Simulation summary

HSE06+D3 run on filled skutterudite LaFe4Sb12 finished: m_spin(Fe) = 1.72 μ_B
r2SCAN+U run on holmium orthoferrite (HoFeO3) (space group Pnma) (remark: 4f moments left out) finished: m_spin(Fe) = 3.93 μ_B [experiment: ordered moment 4.6 μB (for Fe, neutron diffraction)]
DFT-PBE run on calcite-type ferric borate (space group R-3c) finished: m_spin(Fe) = 3.72 μ_B [experiment: ordered moment 4.7 μB (for Fe, 77 K)]
RPBE run on iron(II) chromite (FeCr2O4) (space group Fd-3m) finished: m_spin(Fe) = 3.17 μ_B, m_spin(Cr) = 2.44 μ_B
r2SCAN+rVV10 run on tetragonal Fe2B (space group I4/mcm) finished: m_spin(Fe) = 2.43 μ_B [experiment: ordered moment 1.9 μB (tetragonal CuAl2-type, for Fe)]
DFT (LDA) run on ferrosilite (ferrous metasilicate) (space group Pbca) (remark: it relaxed far from the starting structure) finished: m_spin(Fe) = 3.31 μ_B
DFT (LDA) run on D03 triiron aluminide finished: m_spin(Fe) = 2.19 μ_B [experiment: ordered moment 1.46 μB (D03, for Fe, 298 K, A site, neutron diffraction)]
HSEsol run on θ-Fe4Al13 finished: m_spin(Fe) = 2.02 μ_B
PBE0 run on berthierite (FeSb2S4) finished: m_spin(Fe) = 3.55 μ_B
BLYP run on ferrite (iron) finished: m_spin(Fe) = 2.26 μ_B [experiment: ordered moment 2.2 μB (for Fe, neutron scattering)]
rVV10 run on inverse spinel iron orthotitanate (space group Imma) finished: m_spin(Fe) = 3.15 μ_B [experiment: Fe2TiO4 (phase not stated): ordered moment 4.2 μB (for Fe, 4.2 K)]
r2SCAN+rVV10 run on iron(II) aluminate spinel finished: m_spin(Fe) = 3.23 μ_B
DFT-PBE run on DyFeO3 (space group Pnma) (remark: 4f moments left out) finished: m_spin(Fe) = 3.53 μ_B
rVV10 run on marcasite iron ditelluride (space group Pnnm) finished: m_spin(Fe) = 0.00 μ_B
revPBE+D3 run on CuFeS2 (space group I-42d) (remark: D3 may have made this false) finished: m_spin(Fe) = 2.78 μ_B [experiment: ordered moment 3.23 μB (chalcopyrite, tetragonal, for Fe, 300 K, powder neutron diffraction)]
DFT-PBEsol run on Pb4FeSb6S14 (space group P21/c) finished: m_spin(Fe) = 0.00 μ_B
vdW-DF3-opt2 run on Fe3Al2Si4 (space group Cmcm) finished: m_spin(Fe) = 0.00 μ_B
vdW-DF3-opt2 run on gillespite (BaFeSi4O10) finished: m_spin(Fe) = 3.31 μ_B
RPBE run on magnetite (ferroferric oxide) finished: m_spin(Fe) = 3.47 μ_B [experiment: ordered moment 3.82 μB (single crystal, for Fe, 298 K, A (tetrahedral) site, 1.2% Ti, room temperature uncertain)]
DFT-PBE run on kagome Fe3Sn2 (space group R-3m) finished: m_spin(Fe) = 2.16 μ_B [experiment: ordered moment 2.02 μB (rhombohedral, for Fe, 4.2 K)]
PBE0 run on Sr-122 (SrFe2As2) (space group I4/mmm) finished: m_spin(Fe) = 3.24 μ_B [experiment: ordered moment 0.94 μB (for Fe)]
r2SCAN+D4 run on hexagonal iron germanide (space group P6/mmm) finished: m_spin(Fe) = 2.30 μ_B [experiment: ordered moment 1.6 μB (single crystal, for Fe, 4.2 K, single-crystal neutron diffraction)]
DFT-PBEsol run on schafarzikite (FeSb2O4) finished: m_spin(Fe) = 3.30 μ_B [experiment: ordered moment 3.8 μB (for Fe, 4.2 K, neutron powder diffraction)]
DFT (LDA) run on L12 FePt3 finished: m_spin(Fe) = 3.10 μ_B, m_spin(Pt) = 0.00 μ_B [experiment: ordered moment 3.3 μB (Cu3Au type, for Fe, atomically ordered, neutron diffraction)]